First-principles data

We ran r2SCAN on Rb3B6O10Br (R3m) and found that its number of electrons in occupied 4p states per Br atom is 5.8 and its bromine 4p band centre (filled states only, valence band top at zero) is -0.18 eV.

We ran r2SCAN on MoNiPdPt (P4mm) and found that its real part of the dielectric constant at a wavelength of 633 nm is -8.7 and its dielectric loss factor ε″ at 633 nm wavelength is 28.

When Ca2RhSi3 (Fmmm) is calculated with r2SCAN, the EFG Vzz (Rh) is 11.9 ×10²¹ V/m² and the electric field gradient asymmetry η at the rhodium nucleus is 0.01.

We ran r2SCAN on orthorhombic Al1 Ir5 (No. 65) and found that its density of states at the Fermi level is 0.82 per eV per atom.

We ran r2SCAN on scheelite-type sodium metaperiodate and found that its I NQCC (absolute value) is 25.7 MHz, its frequency of the uppermost I NQR line is 7.71 MHz, its EFG Vzz (O) is 19.1 ×10²¹ V/m², its electric field gradient asymmetry η at the oxygen nucleus is 0.07, its O NQCC (absolute value) is 11.8 MHz and its frequency of the uppermost O NQR line is 3.54 MHz. As measured, it has an NQR frequency of 13.285 MHz (for I, for ¹²⁷I, at 18 K, by nuclear quadrupole resonance).

When cubic Ir1 Pt7 (No. 225) is calculated with r2SCAN, the shear elastic modulus is 70.4 GPa, the Young's modulus E is 195 GPa, the Poisson coefficient is 0.39, the density is 21.4 g/cm^3, the bulk modulus B is 285 GPa and the A^U is 0.14.

When orthorhombic Ga4 Sr1 Te7 (No. 31) is calculated with r²SCAN+rVV10 shifted to the HSE06 gap, the computed absorption onset relative to the band gap is 0.16 eV, the threshold energy for direct absorption of 10 per micrometer is 2.56 eV, the α at 589 nm (direct transitions only) is 1.3 per μm and the maximum theoretical PV efficiency for a 0.5-micrometer-thick absorber (direct absorption only) is 20.0 %.

When tetragonal Al3 Au1 Pd2 (No. 123) is calculated with r2SCAN, the ΔHf is -0.70 eV atom⁻¹.

When tetragonal La8 Pt5 Rh1 (No. 82) is calculated with r2SCAN, the computed Eg^SOC is 0.00 eV.

When triclinic C19H16N2O2S (No. 2) is calculated with HSE06, the computed energy gap is 2.86 eV.

When monoclinic Ag3 Au1 La1 (No. 11) is calculated with r2SCAN, the free-carrier plasma frequency is 3.94 eV, the square root of the mean-square Fermi velocity is 4.78 ×10⁵ m/s, the bulk resistivity × electron mean free path is 16.8 ×10⁻¹⁶ Ω m², the lowest Drude plasma frequency is 3.36 eV, the largest principal plasma frequency is 4.56 eV and the ρλ product along the best axis is 13.7 ×10⁻¹⁶ Ω m².

We ran HSE06 on monoclinic Ag5 F8 (No. 12) and found that its computed bandgap Eg for a single spin orientation is 2.70 eV.